First-principles data

P-AuBr, ultrathin sheet, 3 monolayers by HSE06 hybrid DFT -> calculated band gap 2.6 eV
rhombohedral GeSb$_{2}$STe$_{3}$ (R3m, No. 160), ultrathin sheet, 1L by HSE06 hybrid DFT -> calculated band gap 0.4 eV
monoclinic NiCu$_{5}$(001) slab (P2/m, No. 10), 18.7 Å slab by DFT (PBEsol) -> calculated band gap 0.0 eV
BaSrRh4Ge4 (010) surface (C2/m), 8.4 Å thick by r2SCAN meta-GGA -> calculated band gap 0.0 eV
orthorhombic BaSrHfZrO$_{6}$ (Pmmm, No. 47) by GW (G0W0@PBE) -> calculated band gap 5.0 eV
rhombohedral ZnCd$_{3}$Te$_{3}$Se (R3m, No. 160) by HSE06 hybrid DFT -> calculated band gap 1.7 eV
monoclinic MgGeO$_{3}$ (C2/m, No. 12) by PBE0 -> calculated band gap 5.2 eV; vs experiment: MgGeO3 (Pbca): optical gap = 5.68 eV (polycrystal, 295 K, diffuse reflectance)
monoclinic Ba$_{2}$LaTaO$_{6}$(010) slab (C2/m, No. 12), 6.0 Å slab by DFT (PBEsol) -> calculated band gap 2.3 eV
La2AlGaO6 (C2/m) by DFT (PBEsol) -> calculated band gap 3.9 eV
trigonal Cd$_{3}$MgZn$_{2}$O$_{6}$(10$\bar{1}$0) slab (P31m, No. 157), 5.1 Å slab by DFT (PBEsol) -> calculated band gap 1.4 eV
trigonal InAlPAs(11$\bar{2}$0) slab (P3m1, No. 156), 10.3 Å slab by HSE06@PBE -> calculated band gap 1.9 eV
rhombohedral B$_{2}$O$_{3}$ (R$\bar{3}$c, No. 167), ultrathin sheet, 1L by HSE06@PBE -> calculated band gap 7.6 eV; vs experiment: bulk B2O3 (amorphous): optical gap = 7.2 eV (UV absorption edge)